zircon thorium germanate
functional: Boltzmann equation in r2SCAN
relative coherence contribution to the lattice thermal conductivity at room temperature (BTE, r2SCAN): 3.00 %
max/min LTC anisotropy at room temperature (DFT-r2SCAN + BTE): 1.15
lattice thermal conductivity along the least conductive direction at room temperature (BTE, r2SCAN): 10.69 W/mK
⟨Γ/ω⟩ (phonon BTE, r2SCAN, 300 K): 1.30 %
average lattice thermal conductivity at room temperature (r2SCAN): 11.22 W/mK

monoclinic Ni₃RhSi₄ (space group Pm, monoclinic)
functional: r2SCAN
ρ_calc: 6.52 g/cm^3
energy above the convex hull of competing phases: 4 meV/atom
atomisation energy per atom: 5.32 eV atom⁻¹
electronic DOS g(E_F): 0.24 per eV per atom

tetragonal MgHfN₂ (space group I4₁/amd, tetragonal)
functional: HSE06
net spin moment: 0.00 μ_B/atom

full-Heusler Ni2HfSn (space group Fm-3m)
functional: r2SCAN
net spin moment: 0.00 μ_B/atom

triclinic Ag₅Cl₇ (space group P1̄, triclinic)
functional: HSE06 with spin-orbit coupling
HSE06+SOC band gap: 0.00 eV

tetragonal AgCu₂AsTe₄ (112) (space group I4̄2m, tetragonal)
functional: r2SCAN
surface energy γ: 0.30 J/m^2

scheelite-type BaMoO4 (space group I41/a)
functional: r2SCAN+U
phonon frequency with the largest IR intensity: 813 1/cm
integrated molar absorption coefficient of the strongest IR line: 2230 km/mol per formula unit
volume-normalised total infrared band strength: 39.35 km/mol per Å³
ratio of strongest-line to total infrared intensity (I_max/I_tot): 56 %
frequency of the highest optical mode at q = 0 neglecting LO–TO splitting: 908 1/cm
measured: highest zone-centre phonon = 892 cm⁻¹ (spontaneous Raman)

orthorhombic Tl₅Nb₂S₄Br₉ (space group Immm, orthorhombic)
functional: HSE06
calculated lowest direct bandgap: 2.61 eV

monoclinic RbCrV₂O₇ (space group P2₁/c, monoclinic)
functional: r2SCAN+U
bulk modulus: 39 GPa

beta-silver metavanadate (space group Cm, monoclinic)
functional: HSE06
static dielectric constant ε_0: 13.2

tetragonal AgHg₂GaSe₄ (space group I4̄2m, tetragonal)
functional: r2SCAN
bulk modulus: 53 GPa

triclinic CdSnGeAsP (space group P1, triclinic)
functional: HSE06
calculated lowest direct bandgap: 0.56 eV

tetragonal Ga₄SiSb₂Te (space group I4̄2m, tetragonal)
functional: r2SCAN+rVV10
bulk modulus: 57 GPa

tetragonal Cd₄ZnSe₅ (space group I4̄, tetragonal)
functional: r2SCAN
bulk modulus: 54 GPa

rhombohedral AgRhS₂ (011̄2) (space group R3̄m, rhombohedral)
functional: r2SCAN+rVV10
surface energy γ: 0.79 J/m^2

monoclinic Cu₂ZnSiTe₂Se₂ (space group C2, monoclinic)
functional: r2SCAN
net spin moment: 0.00 μ_B/atom